Calculated properties

1. orthorhombic Ca2SnO4 in Pbam, no. 55, biaxial ε_∥ = +2%, (100) plane: PBEsol volume 13.3 Å³/atom [experiment: unstrained Ca2SnO4 (Pbam): volume 13.02 Å³/atom (diffraction)]
2. orthorhombic Sr3ZnO4 in Amm2, no. 38: PBEsol (remark: doubtful: two programs disagree under PBEsol) volume 19.1 Å³/atom
3. monoclinic PbN3Br in P21/m, no. 11: PET-OMAD-S (machine-learned potential) volume 17.8 Å³/atom
4. monoclinic Ba2Ta3O8 in C2/m, no. 12: r²SCAN volume 15.6 Å³/atom
5. Ti2S in P63/mmc: PET-MAD-S 1.6 (machine-learned potential) volume 16.1 Å³/atom [experiment: Ti2S (Pnnm): volume 14.72 Å³/atom (diffraction)]
6. trigonal TlGaSSe in P3m1, no. 156, ε_[1-100] = +2.25%, uniaxial: HSE06+D3 volume 26.4 Å³/atom
7. trigonal TaNb2CN2 in P3m1, no. 156: PET-OMat-S (machine-learned potential) volume 11.3 Å³/atom
8. MgHg2ZnS4 in R3m: WC volume 23.0 Å³/atom
9. Ag9Cu in C2/m, +2% uniaxial strain along [001]: EAM (force field) volume 16.7 Å³/atom
10. orthorhombic Sr2Ga2Bi in Cmmm, no. 65, biaxial ε_∥ = +1%, (001) plane: r2SCAN+SOC volume 29.8 Å³/atom
11. monoclinic ordered Sn0.2Ge0.8Se in C2/m, no. 12, ε_[100] = -1%, uniaxial: GAM volume 26.4 Å³/atom
12. NiAs-type AuSn, biaxial ε_∥ = -1%, (0001) plane: HSE06 volume 22.7 Å³/atom [experiment: unstrained AuSn (P63/mmc): volume 22.35 Å³/atom (diffraction)]
13. cubic Y2Ir6B in Fm-3m, no. 225, biaxial ε_∥ = -1%, (001) plane: r²SCAN volume 15.2 Å³/atom
14. rhombohedral CaYB2Se6 in R-3, no. 148: SevenNet-0 (machine-learned potential) volume 26.9 Å³/atom
15. p-chloranil (C6Cl4O2), at p = 4.5 GPa: SevenNet-l3i5+D3(BJ) (machine-learned potential) volume 13.6 Å³/atom [experiment: C6Cl4O2 (P21/c) at ambient pressure: volume 17.01 Å³/atom (100 K, diffraction)]
16. beta-GaSe in P63/mmc, -1% uniaxial strain along [11-20]: r2SCAN+D3(BJ) volume 24.4 Å³/atom [experiment: unstrained GaSe (P63/mmc): volume 24.24 Å³/atom (diffraction)]